crystal  symmetry  system  theory  remark  result  experiment
WAu5Pd2  Fmmm, No. 69  -  DFT (PBEsol)  -  ρ 17.77 g/cm^3; average nearest-neighbor distance ⟨dNN⟩ 2.711 Å; lattice constant a 5.904 Å; unit-cell edge length b 7.956 Å; unit-cell edge length c 10.99 Å; ⟨dNN⟩ (Au site, 12-fold coordination) 2.842 Å  -
WRu8  I4/mmm, No. 139  under +3% shear between [001] and [110]  DFT (r2SCAN)  -  average nearest-neighbor distance ⟨dNN⟩ 2.648 Å; distance from ruthenium to the closest atom in its first coordination shell 2.640 Å; maximum distance from Ru to its first-shell neighbors 2.761 Å  -
Na2BaMnP2O8  P-3m1, No. 164  -  DFT (PBEsol)  doubtful  orientationally averaged effective hole mass (harmonic average) 3.527 m₀  -
TiWMoCo  Imm2, No. 44  -  DFT (r2SCAN)  -  magnetization M 0.36 μB per atom  -
V9Se8  P1, No. 1  -  DFT (r2SCAN)  -  atomic volume 16.9 Å3/atom  -
Cu2HgSiSeTe3  Cm  -  N12  -  heat of formation -0.13 eV per atom  -
Cs4Pb2Cl4IBr3  Amm2  -  DD-RSH-CAM  -  reflectance at 589 nm 7.968 %; index of refraction at 589 nm 1.787; Im(ñ) at 589 nm 0.000; index of refraction at 193 nm 2.366  -
FeCo2Sn  P4/mmm, No. 123  -  DFT (PBEsol)  -  magnetization M 1.31 μB per atom  FeCo2Sn (Fm-3m): saturation moment per atom 1.295 μB (film, 5 K, magnetometry)
Pb2H2Cl4  P21/c, No. 14  -  r²SCAN+rVV10  -  heat of formation -0.69 eV per atom  -
In3Te4  R-3m, No. 166  uniaxial [1-100] strain of -1.6%  rVV10  -  atomic volume 32.3 Å3/atom  -
ordered Sn0.375Ge0.625Se0.25Te0.75  Cm, No. 8  -  PET-OMat-S (machine-learned potential)  -  lowest Γ-point phonon frequency excluding acoustic modes (imaginary reported as negative) 23.60 cm^-1  -
α-quartz SiO2  -  -  MVS  -  calculated minimum direct energy gap 7.322 eV  SiO2 (P42/mnm): optical gap 8.75 eV (single crystal, 290 K, optical absorption threshold)
calcite-type InBO3  R-3c  -  DFT (PBEsol)  -  electron band mass 0.44 m₀  -
PbAu2SiSe4  I222, No. 23  -  DFT (PBEsol)  doubtful: it relaxed to a cell whose proportions differ from the given one's by over 8%  electron band mass 0.29 m₀  -
β-O  -  (0001) in-plane biaxial strain of -2%  DFT (LDA)  -  magnetization M 1.00 μB per atom  -
TiMn2Ga  Fm-3m  -  DFT (PBEsol)  doubtful  DOS within ~0.2 eV of EF 0.563 states/eV per atom; mean carrier speed at the Fermi energy 1.926 10⁵ m/s; degree of spin polarisation around EF -84.75 %; G_Hill 83.46 GPa; VRH-averaged elastic modulus E 217.2 GPa; C11 263.2 GPa  -